compound	space group	system	theory	remark	result	measured
Heusler Pd$_2$ZrIn	-	-	GGA-PBEsol	-	incompressibility 158 GPa	-
Mo$_3$N$_2$	No. 166	-	RPA on RPBE's orbitals, for r2SCAN+rVV10's lowest face	-	γ$_{RPA}$ 2.93 J/m^2	-
orthorhombic GeS	Pnma	(001) surface	r2SCAN+rVV10	-	surface energy γ 0.36 J/m^2	-
PbCuO$_2$	No. 74	-	r²SCAN	-	V/N 14.2 A^3/atom	-
(10$\bar{1}$)-oriented Sc$_6$As$_5$Se surface	No. 12	-	r2SCAN+rVV10	-	vacuum work function 3.88 eV	-
Fe$_8$Al	No. 139	-	OFR2	-	magnetization M 1.85 μB per atom	-
ZrNiSn	No. 186	-	r²SCAN	-	shear modulus 73 GPa; E 182 GPa	ZrNiSn (half-Heusler, F-43m): shear modulus = 75.1 GPa (isotropic polycrystal, printed as c44, RUS), Young's modulus = 214 GPa (polycrystal, PECS sintered, RUS)
Rb$_2$CaWO$_2$(PO$_4$)$_2$	No. 5	-	r²SCAN	-	magnetization M 0.00 μB per atom	-
Pt2InSe3	P-3m1	-	r2SCAN+rVV10	-	magnetization M 0.00 μB per atom	-
ScTe$_5$	No. 63	-	r2SCAN+rVV10	-	crystallographic density D$_x$ 5.61 g/cm^3; decomposition energy ΔE$_d$ (compound minus competing phases) 60 meV per atom; atomisation energy per atom 3.30 eV per atom; density of states at the Fermi level 0.26 per eV per atom	-
Sc$_5$S$_6$	No. 12	-	GGA-PBEsol	-	incompressibility 89 GPa	-
TiSn$_7$O$_{16}$	No. 71	-	r²SCAN	-	high-frequency dielectric constant ε$_∞$ (r2SCAN) 4.38	-
Be$_2$SnSiP$_4$	No. 82	-	HSE	-	magnetization M 0.00 μB per atom	-
(100)-oriented Ba$_2$Zn(PO$_4$)$_2$ surface	No. 14	-	r²SCAN	-	IP 5.71 eV	-
NaAu$_4$Ga$_2$	No. 14	-	r²SCAN	-	crystallographic density D$_x$ 12.31 g/cm^3; decomposition energy ΔE$_d$ (compound minus competing phases) -6 meV per atom; atomisation energy per atom 3.22 eV per atom; density of states at the Fermi level 0.20 per eV per atom	-
MgCuSn	F-43m	(110) surface	r²SCAN	on (110), N next to Cu and Mg, H to Mg and Sn	r2SCAN activation energy for NH$_3$ dissociation from the gas phase 0.36 eV; r2SCAN E$_{act}$ for NH$_3$_ads dissociation 1.38 eV; DFT-r2SCAN transition-state energy for bond cleavage in NH$_3$ 0.358 eV; r2SCAN final-state (FS) energy of NH$_3$ split into neighbouring adsorbates -0.70 eV	-
La$_4$Re$_6$O$_{19}$	No. 197	-	r²SCAN	-	computed E$_{gap}$ 0.00 eV	band gap = 0 eV (KSbO3-type cubic, metallic, no gap)
Nb8W	I4/mmm	-	r²SCAN	-	elongation of the Wulff shape 1.05; flatness of the minimum-surface-energy crystal shape 1; weighted surface energy γ̄ (Wulff shape) 2.37 J/m^2; ΔE$_f$ (5 nm particle) 0.324 eV per atom; sphericity (Wulff construction) 0.95	-
NaMnAs	No. 129	-	r²SCAN	-	formation energy -0.69 eV per atom	-
NiSO4	Cmcm	-	r2SCAN+rVV10	-	magnetization M 0.00 μB per atom	-
Sr2YRuO6	P21/c	-	r²SCAN	-	elongation of the Wulff shape 1; flatness of the minimum-surface-energy crystal shape 1.02; area fraction of the dominant facet family in the Wulff shape 27 %; weighted surface energy γ̄ (Wulff shape) 1.251 J/m^2; ΔE$_f$ (5 nm particle) -2.595 eV per atom; sphericity (Wulff construction) 0.93	-
SnTe5	C2	(110) surface	r²SCAN	-	surface energy γ 0.15 J/m^2	-
AlCl3	C2/m	-	r2SCAN+rVV10	-	V/N 22.1 A^3/atom	volume = 22.09 Å³/atom (diffraction)
Cr3GeN	P-421m	(100) surface	r²SCAN	-	vacuum work function 3.57 eV	-
Sc$_6$WO$_{12}$	No. 148	-	HSE	-	computed minimum direct band gap 4.84 eV; computed E$_g$^SOC 4.61 eV	-
PdRh2Se4	Fd-3m	-	r²SCAN	-	V/N 20.1 A^3/atom	-
Sc4SbTe3	I4/mmm	-	r²SCAN	-	shear modulus 36 GPa; E 91 GPa	-
Sr11Sb10	Immm	-	r²SCAN	-	incompressibility 36 GPa	-
Fe$_2$CoSn	No. 216	-	r²SCAN	-	crystallographic density D$_x$ 9.02 g/cm^3; decomposition energy ΔE$_d$ (compound minus competing phases) 201 meV per atom; atomisation energy per atom 4.24 eV per atom; density of states at the Fermi level 0.92 per eV per atom	-
(211)-oriented Al$_2$GeTe surface	No. 122	-	r²SCAN	-	surface energy γ 0.74 J/m^2	-
LaCoN$_3$	No. 12	-	r²SCAN	-	crystallographic density D$_x$ 5.07 g/cm^3; decomposition energy ΔE$_d$ (compound minus competing phases) 36 meV per atom; atomisation energy per atom 5.21 eV per atom	-
PdZr$_{15}$O$_{32}$	No. 1	-	HSE	-	computed E$_{gap}$ 3.49 eV	-